DFT (PBEsol) predicts that ScInO3 in R32 (-4.5% biaxial strain in the (0001) plane, other dimensions held) has a strain energy E_s of 78.98 meV per atom and a half-trace of the in-plane stress tensor (compression negative) of -24.78 GPa.

DFT (PBEsol) predicts that α-Zr2N2S ((11-20) biaxial strain, ε = -1.2%) has a lowest optical phonon frequency at Γ (imaginary shown as negative) of 163.5 1/cm.

DFT (PBEsol) predicts that ZrAg5Sn2 in Pmm2 ((100) biaxial strain, ε = -2%) has an electronic density of states near the Fermi level (within about 0.2 eV) of 0.445 states/eV per atom, a strain energy E_s of 7.837 meV per atom and a half-trace of the in-plane stress tensor (compression negative) of -3.409 GPa.

r2SCAN meta-GGA gives WSnS4 in Imma (-1% biaxial strain in the (001) plane) an electronic density of states near the Fermi level (within about 0.4 eV) of 0.366 states/eV per atom.

DFT (PBEsol) gives YScInN3 in I4mm a θ_D^el of 592.6 K.

DFT (PBE) predicts that WGeSi in I4mm has a θ_D^el of 501.2 K.

mBJ gives LiBaLaTeO6 in F-43m a calculated E_g (direct) of 3.219 eV.

DFT (PBE) gives a sheet of CdCl2 a ΔE_f of -1.13 eV/atom.

r2SCAN meta-GGA gives HfZrSi2O8 in Immm a calculated E_g (direct) of 2.181 eV.

GLLB-SC gives AlSiGeTaO8 in I-4m2 ((001) biaxial strain, ε = +0.5%) a calculated E_gap of 6.40 eV.

DFT (PBEsol) predicts that argutite (germanium oxide) has a lowest optical phonon frequency at Γ (imaginary shown as negative) of 150.7 1/cm, a mean electronic dielectric constant ε_∞ of 4.409 and a directionally averaged long-wavelength refractive index of 2.100. As measured, GeO2 (P42/mnm) has an electronic permittivity of 4.4 (along c) and a refractive index of 2.05 (tetragonal, rutile).

r2SCAN meta-GGA gives Na2TaNbO6 in R3 a lowest optical phonon frequency at Γ (imaginary shown as negative) of 140.8 1/cm.